Computed values

Calculations on TiGe2TaO6 (P4/mmm) with DFT (PBEsol) yield a V/N of 12 Å³ per atom.

Calculations on Fe4Co (Fmmm, #69) (+1% (001) biaxial strain) with SevenNet-0 (machine-learned potential) (remark: doubtful: it relaxed to a cell whose proportions differ from the given one's by over 8%) yield a strain energy of 1.787 meV per atom and an average of the two in-plane principal stresses (tension taken as positive) of 2.334 GPa.

With DFT-LDA, we obtain for LiC (Immm) a m_h* (harmonic average over directions) of 1.794 m_0.

Calculations on niobium arsenide (I41md, #109) (uniaxial [100] strain of +3%) with r2SCAN meta-GGA yield a V/N of 18 Å³ per atom. As measured, unstrained NbAs (I41md) has a volume of 17.39 Å³/atom (diffraction).

With DFT (PBEsol), we obtain for TiN (P63/mmc) (on the lattice of ZrN) a density of states within about 0.2 eV of the Fermi energy of 0.478 states/eV per atom.

Calculations on cubic zinc sulfide with GW (G₀W₀@LDA) yield a calculated bandgap of 3.3 eV. Experiment gives it a band gap of 3.6 eV (sphalerite, at Γ).

With HSE06@PBE, we obtain for KAlMo2O8 (P-3m1) (+1.2% biaxial strain in the (0001) plane) a calculated bandgap of 5.7 eV.

Calculations on AgCu5Al6 (Pmmm) with r2SCAN meta-GGA yield a V/N of 14 Å³ per atom.

Calculations on HfSSe (P3m1, #156) with GW (G₀W₀@PBE) yield a calculated bandgap of 1.3 eV.

With GFN1-xTB (tight binding), we obtain for a two-dimensional crystal of Zr2S3Se (isotropic in-plane strain of +1.6%) (remark: doubtful) a m_h* (harmonic average over directions) of 3.848 m_0.

With DFT (PBE), we obtain for Cu2NiTi3S8 (R-3m) a V/N of 18 Å³ per atom.

Calculations on Co3NiSi4 (R3, #146) (-3% (0001) biaxial strain) with DFT (PBEsol) yield a density of states within about 0.2 eV of the Fermi energy of 0.414 states/eV per atom.

Calculations on a two-dimensional crystal of SnSb2Te4 with DFT (PBEsol) yield a lowest ω_opt(Γ) (< 0 if imaginary) of 32.68 1/cm.

Calculations on HfTe2 (P-3m1) with PBE+D3(BJ) yield a lowest ω_opt(Γ) (< 0 if imaginary) of 102.9 1/cm.

With DFT (PBEsol), we obtain for AlNbC2 (P-6m2) a basal-plane ρλ of 21.70 10⁻¹⁶ Ω m² and a ρ × λ parallel to the c axis of 13.61 10⁻¹⁶ Ω m².

Calculations on NaPbZrNbO6 (F-43m) with DFT-LDA yield a V/N of 13 Å³ per atom.